{"compound": "TiTaNiPt", "space_group": "No. 99", "method": "r²SCAN", "intraband plasma frequency [eV]": 4.37, "root-mean-square Fermi velocity [×10⁵ m/s]": 4.59, "ρλ [×10⁻¹⁶ Ω m²]": 12.7, "minimum plasma energy ħω_p [eV]": 3.19, "ħω_p (max) [eV]": 4.85, "ρ × λ (best axis) [×10⁻¹⁶ Ω m²]": 10.5}
{"compound": "Ba3Al2MoO8", "space_group": "No. 164", "method": "r2SCAN+U", "enthalpy of formation [eV per atom]": -3.0}
{"compound": "Lu2FeS4", "space_group": "No. 227", "method": "r²SCAN", "total magnetic moment per atom [Bohr magnetons per atom]": 0.0}
{"compound": "CdB5O7F3", "space_group": "No. 36", "method": "r²SCAN", "calculated band-gap energy [eV]": 5.3}
{"compound": "C-type ytterbium oxide", "method": "r²SCAN", "shear modulus [GPa]": 69.0, "modulus of elasticity [GPa]": 180, "transverse contraction ratio": 0.31, "calculated density [g/cm³]": 9.29, "inverse volume compressibility [GPa]": 156, "universal anisotropy index A^U": 0.08, "expt.": "shear modulus 76 GPa (cubic), Young's modulus 199 GPa (polycrystal, compiled measured moduli), Poisson's ratio 0.28 (cubic), density 9170 kg/m³, or 9.17 g/cm³, bulk modulus 155 GPa (polycrystal, compiled measured moduli)"}
{"compound": "Ca2Rh3As", "space_group": "R-3m", "method": "r²SCAN", "remark": "metallic, and in good metals electrons carry most of the heat", "κe (Wiedemann–Franz, 300 K) [W/m·K]": 23, "B/G": 2.49, "vl [km/s]": 5.15, "vt [km/s]": 2.63, "average sound velocity [km/s]": 2.95, "ΘD [K]": 338, "κL,min [W/m·K]": 0.86}
{"compound": "TaNi2Pt5", "space_group": "Pbam", "method": "r²SCAN", "occupation n_5d per Ta atom": 3.8, "occupied Ta 5d band center relative to the Fermi level [eV]": -3.98, "occupation n_3d per Ni atom": 8.8, "occupied Ni 3d band center relative to the Fermi level [eV]": -1.75, "occupation n_5d per Pt atom": 8.9, "occupied Pt 5d band center relative to the Fermi level [eV]": -3.80}
{"compound": "C30H16CuN6O2", "space_group": "No. 2", "method": "r2SCAN+rVV10", "magnetic moment at the Cu site [Bohr magnetons]": 0.64, "magnetic moment at the O site [Bohr magnetons]": 0.08}